Calculated properties

We ran r2SCAN meta-GGA on BaCu₂O₂ (barium copper oxide) in I4₁/amd, No. 141 (under 6 GPa pressure) and found that its volume per atom is 15.4 Å³ per atom. In experiments on BaCu2O2 (I41/amd) at ambient pressure, the volume is 16.48 Å³/atom (diffraction).
We ran r2SCAN meta-GGA on YMgB₄ (yttrium magnesium boride) in P6/mmm, No. 191 (1:1 superlattice) and found that its ΔEf is -0.37 eV atom⁻¹.
We ran r2SCAN meta-GGA on MgCu2SiO3Se in Cm and found that its ΔEf is -1.58 eV atom⁻¹.
We ran HSE06 hybrid DFT on the Nb-Pd-Al compound NbPd₂Al in P4/mmm, No. 123 (remark: without LO-TO splitting) and found that its ω_max(Γ) is 307 cm^-1.
We ran PET-OMAD-S (machine-learned potential) on TiSi2-type TiGe₂ and found that its lowest optical-branch frequency at the BZ center (negative for an imaginary mode) is 104.7 cm^-1.
We ran CHGNet 0.3.0 (machine-learned potential) on HP-Bi₂O₃ (biaxial ε∥ = +0.8%, (10-10) plane) and found that its strain energy is 0.396 meV/atom and its direction-averaged in-plane stress σip (positive for tension) is 0.471 GPa.
We ran SevenNet-0 (machine-learned potential) on HfTiN₂O in I4mm, No. 107 and found that its volume per atom is 15.9 Å³ per atom.
When Cu2SnSb in R3m (on the lattice of Au2SnSb) is calculated with r2SCAN meta-GGA (remark: doubtful: a control may not isolate what it is meant to, or may not be quite as described), the (ρλ)_ab is 12.37 10⁻¹⁶ Ω m² and the c-axis resistivity–mean free path product is 27.23 10⁻¹⁶ Ω m².
We ran DFT (PBEsol) on the Ta-V-Cu-Zn compound TaVCu₆Zn₄ in I4/mmm, No. 139 and found that its lowest optical-branch frequency at the BZ center (negative for an imaginary mode) is 86.20 cm^-1.
We ran HSE06 hybrid DFT on the Co-Al compound CoAl₂ in Fm-3m, No. 225 and found that its bulk modulus B is 128 GPa.
When Sc3Se2O2 in C2/m is calculated with SevenNet-l3i5 (machine-learned potential) (remark: without LO-TO splitting), the ω_max(Γ) is 389 cm^-1.
When TaWMoN₃ (tantalum tungsten molybdenum nitride) in R3, No. 146 is calculated with HSE06 hybrid DFT, the electronic DOS in a window of about ±0.2 eV centered on the Fermi energy is 0.401 states/eV per atom.
When CN₂OS₂ in P2₁2₁2₁, No. 19 is calculated with HSE06+D3(BJ), the calculated Eg is 3.40 eV.
When LiBiSSe in R3m, No. 160 is calculated with DFT (PBEsol), the bulk modulus B is 44 GPa.
We ran r2SCAN meta-GGA on the Nb-Pd-Cu compound NbPdCu₄ in F-43m, No. 216 and found that its λe-ph is 0.635 and its electronic mean free path at T = 300 K is 2.311 nm.
We ran rVV10 on TiSTe in P-3m1, No. 164 (biaxial ε∥ = -1.5%, (0001) plane) and found that its volume per atom is 22.9 Å³ per atom.
We ran DFT (PBEsol) on Zr₂CuAs₄ (zirconium copper arsenide) in P-4m2, No. 115 (biaxial ε∥ = +1.5%, (001) plane) and found that its electronic DOS in a window of about ±0.2 eV centered on the Fermi energy is 0.238 states/eV per atom, its strain energy is 3.537 meV/atom and its direction-averaged in-plane stress σip (positive for tension) is 2.290 GPa.
We ran RPA@r²SCAN on PdNiGe₂Si₂ in R-3m, No. 166 and found that its ΔEf is -0.09 eV atom⁻¹.
When Pd5In2Cu in I4/mmm is calculated with HSE12 (remark: doubtful), the electronic DOS in a window of about ±0.2 eV centered on the Fermi energy is 0.225 states/eV per atom.
When LaNbO₄ (lanthanum niobium oxide) in F-43m, No. 216 is calculated with HSE06 hybrid DFT, the lowest optical-branch frequency at the BZ center (negative for an imaginary mode) is 50.96 cm^-1.
When Cd₂Mg₃ZnS₆ (cadmium magnesium zinc sulfide) in P1, No. 1 is calculated with DFT (PBEsol), the electron effective mass is 0.20 m_e.
When ordered HgS₀.₃₇₅Se₀.₆₂₅ in R3m, No. 160 is calculated with DFT (PBEsol), the C44 is 12.67 GPa, the Hill-averaged Poisson ratio is 0.376, the longitudinal wave velocity of the polycrystalline aggregate is 3.055 km s⁻¹, the polycrystalline transverse sound velocity is 1.363 km s⁻¹ and the Debye temperature derived from elastic moduli is 151.7 K.
We ran GW (G0W0 from r²SCAN) on LaScIn₂O₆ (lanthanum scandium indium oxide) in R-3, No. 148 and found that its calculated Eg is 4.53 eV.
We ran PBEsol+DMFT on RuPt2Al4 in R-3m and found that its calculated Eg is 0.00 eV.
We ran r²SCAN+D3(BJ) on NbSn₃S₈ (niobium tin sulfide) in P-3m1, No. 164 (under 2 GPa pressure) and found that its lattice parameter along the a axis is 7.257 Å, its c-axis length is 5.617 Å, its mass density is 4.573 g/cm^3, its average nearest-neighbor distance is 2.511 Å, its min. S–1NN distance is 2.480 Å and its d_max from S to its first coordination shell is 2.569 Å.
We ran HSE06 hybrid DFT on Y₆BiO₁₂ (yttrium bismuth oxide) in R-3, No. 148 (uniaxial strain ε = -0.8% along [0001]) and found that its calculated Eg is 0.00 eV.
When Hf₄BN₃ in Pm-3m, No. 221 is calculated with r2SCAN meta-GGA, the bulk modulus B is 259 GPa.
When ordered Cd₀.₇₅Zn₀.₂₅Se₀.₂₅Te₀.₇₅ in R3m, No. 160 is calculated with optB88-vdW (remark: doubtful: the gap is so narrow that the bands may be inverted), the electron effective mass is 0.04 m_e.
When ordered V₃Mo₀.₅W₁.₅ in Amm2, No. 38 (fixed Nb₆MoW₃ cell) is calculated with DFT (PBEsol), the lowest optical-branch frequency at the BZ center (negative for an imaginary mode) is 51.02 cm^-1.
When TiAu5 in Cmmm is calculated with DFT (PBEsol), the net spin moment is 0.10 Bohr magnetons per atom.
When CuAlW2O8 in C2/c is calculated with r2SCAN meta-GGA, the volume per atom is 10.4 Å³ per atom.
When ordered Ga₀.₂Al₀.₈N in Immm, No. 71 (uniaxial strain ε = -3% along [010]) is calculated with HSE06 hybrid DFT, the calculated Eg is 4.64 eV.